First-principles data

BaZnBiF [P4/nmm]; PET-MAD-S 1.6+D3(BJ) (machine-learned potential) (remark: doubtful: the cell is unstable against strain in DFT); shear modulus (Hill average): 20.83 GPa; Young's modulus (Hill average): 53.20 GPa; elastic constant C11: 96.41 GPa; elastic constant C12: 14.65 GPa; elastic constant C13: 29.65 GPa; elastic constant C33: 40.46 GPa
wurtz-stannite Li2CdSnS4, +3% equibiaxial strain in (010); HSE06@PBE; calculated smallest direct gap: 2.712 eV; vs observed: unstrained Li2CdSnS4 (Pmn21): band gap = 3.26 eV (powder, diffuse reflectance)
CaF2 [Fm-3m], -1% uniaxial strain along [001]; MACE-MPA-0 (machine-learned potential) (remark: without LO-TO splitting); highest zone-center phonon: 299 cm⁻¹; vs observed: unstrained CaF2 (fluorite, Fm-3m): highest zone-centre phonon = 320 cm⁻¹ (Raman spectroscopy)
InGa2AlSe6 (indium gallium aluminum selenide) [Cm, no. 8]; DFT (PBEsol); mean distance from the Se site to its first shell of neighbours: 2.518 Å
CoNi2Si6 (cobalt nickel silicide) [P-3m1, no. 164], -1.5% equibiaxial strain in (0001); revPBE; density of states within about 0.2 eV of the Fermi level: 0.204 states/eV per atom; mean in-plane stress, positive in tension: -4.708 GPa
CSi3 [P-4m2, no. 115], under +6.75% shear between [100] and [001]; DFT (PBE); density of states at the Fermi level: 0.132 states/eV per atom; energy relative to the unstrained cell: 23.64 meV/atom; shear stress: 7.459 GPa
Pb6C5Ge [P3m1]; DFT-LDA; volume: 19.6 Å³ per atom
MgZnO2 (magnesium zinc oxide) [R-3m, no. 166], -0.75% equibiaxial strain in (0001); DFT (PBE); volume: 9.8 Å³ per atom
Cu2InGaO4 (copper indium gallium oxide) [P-3m1, no. 164], 9 GPa; DFT (PBEsol); calculated smallest direct gap: 1.190 eV
NbTaN2 (niobium tantalum nitride) [P-6m2, no. 187]; MACE-MPA-0 (machine-learned potential); volume: 10.9 Å³ per atom
Ti2MoPtSi4 [Pm]; PET-OMAD-S (machine-learned potential); formation energy: -0.55 eV per atom
In2NI [P-6m2, no. 187]; DFT-LDA (remark: doubtful: the gap is so narrow that the bands may be crossed or inverted); calculated band gap: 0.02 eV
SnGeSi2O8 [P1, no. 1], -1.2% equibiaxial strain in (001); PET-OMAD-S (machine-learned potential); volume: 15.0 Å³ per atom
manganese monoselenide [R-3m, no. 166], keeping the MnS lattice; WC+U; magnetic moment: 0.00 μB per atom
Cr3BGe [I4/mcm, no. 140]; DFT (PBE); lattice constant a: 5.324 Å; lattice constant c: 8.506 Å
trigonal GST-124; rev-vdW-DF2; lattice constant a: 4.300 Å; lattice constant c: 39.32 Å; density: 6.539 g/cm³; mean distance to the nearest neighbour: 3.014 Å; shortest distance from Ge to another atom: 2.974 Å; vs observed: a = 4.25, c = 41 Å (trigonal), density = 6.467 g/cm³ (stable, layered, calculated from lattice parameters)